Simulation summary

formula, symmetry, case, experiment, theory, average volume per atom [Å³ per atom]
Co2Pt3PdNi2, "Pmm2, orthorhombic", -, -, DFT-PBE, 13.4
TaMnCoAl, F-43m, -, -, PET-OMat-S (machine-learned potential), 13.1
WMoS3Se, "P3m1, trigonal", -, -, PET-OMAD-S+D3(BJ) (machine-learned potential), 16.9
C54-titanium disilicide, -, [001] axis strained uniaxially by -2%, unstrained TiSi2 (Fddd): volume = 14.14 Å³/atom (diffraction), PET-OMAD-S (machine-learned potential), 13.6
SnGeSi6, "P-42m, tetragonal", -, -, SevenNet-0 (machine-learned potential), 22.1
VAl, "P-6m2, hexagonal", under biaxial strain of +4.5% in the (0001) plane, -, PET-OMat-S (machine-learned potential), 15.6
Ga5As3Sb2, "Cm, monoclinic", under biaxial strain of -1.5% in the (001) plane, -, DFT-PBE, 25.8
LuCo6Ge6, "P6/mmm, hexagonal", -, -, DFT-PBE, 13.4
NaY2CuS4, "Cmcm, orthorhombic", -, -, DFT-PBEsol, 20.9
LaScAl2O6, "I-42m, tetragonal", -, -, DFT-PBE, 10.4
LiCuS, "F-43m, cubic", under 12 GPa, -, PET-OMAD-S (machine-learned potential), 12.1
MnCoPtNi, "Pmmm, orthorhombic", under biaxial strain of +4.5% in the (001) plane, -, vdW-DF2, 14.5